formula  symmetry  case  lab value  functional  remark  result
MnFe2Al  P4/mmm  on the lattice of MnFe2Ga  -  DFT-HSE06  -  computed band gap 0.0 eV
Cu-Au-Sn compound Cu₃AuSn₆  No. 166  -1% strain applied along the [0001] axis  -  DFT-PBEsol  -  volume 21 Å³ per atom
tungsten titanium telluride (W₂TiTe₆)  No. 187  -  -  rVV10  without LO-TO splitting  highest zone-center phonon frequency 269 cm⁻¹
Au-Cu compound AuCu₇  No. 225  -  -  DFT-PBEsol  -  Poisson's ratio (Hill average) 0.344; longitudinal speed of sound in a polycrystal 4.734 km/s; transverse speed of sound in a polycrystal 2.307 km/s; elastic Debye temperature 335.4 K
Sc3YGaN5  Imm2  -  -  PET-MAD-S 1.6 (machine-learned potential)  -  formation energy -1.7 eV per atom
Ba₄Co₄SiGe₃  No. 107  biaxially strained by +1% in the (001) plane  -  optB88-vdW  -  density of states within about 0.4 eV of the Fermi level 0.800 states/eV per atom
PN₂Cl₅  No. 1  -  -  HSE06+D3  -  volume 29 Å³ per atom
In2Al2SeS3  Cm  Cm order with 60% unlike pairs  -  DFT-r2SCAN  -  density of states within about 0.4 eV of the Fermi level 0.070 states/eV per atom; energy relative to the Cm order with 40% unlike pairs -5.889 meV/atom
barium niobium oxide (BaNb₅O₈)  No. 83  biaxially strained by +1.5% in the (001) plane  -  PET-OMAD-S (machine-learned potential)  -  energy relative to the unstrained cell 6.135 meV/atom; mean in-plane stress, positive in tension 4.998 GPa
C₁₀H₁₀Br₂N₂  No. 2  under an applied pressure of 4 GPa  -  DFT (LDA)  -  hole mass (harmonic mean over directions) 2.023 m_e
Sc3Mn2Pd  P4/mmm  -  -  MACE-MPA-0 (machine-learned potential)  -  volume 18 Å³ per atom
WAs2  I4/mcm  -  -  DFT-r2SCAN  -  volume 17 Å³ per atom
BiAt3  R-3  -  -  r2SCAN+D3(BJ)  without LO-TO splitting  highest zone-center phonon frequency 120 cm⁻¹
Ir-Sn compound IrSn₂  No. 225  biaxially strained by +0.75% in the (110) plane  unstrained IrSn2 (Fm-3m): volume 21.22 Å³/atom (diffraction)  DFT (LDA)  -  volume 21 Å³ per atom
gold bismuth sulfide (AuBiS)  No. 1  -  -  DFT-PBEsol  -  shear modulus (Hill average) 6.96 GPa; Young's modulus (Hill average) 19.58 GPa; Poisson's ratio (Hill average) 0.406; longitudinal speed of sound in a polycrystal 2.166 km/s; transverse speed of sound in a polycrystal 0.860 km/s; elastic Debye temperature 98.22 K
Pd-In compound PdIn₅  No. 123  +1.5% strain applied along the [110] axis  -  PET-OMat-S (machine-learned potential)  -  volume 27 Å³ per atom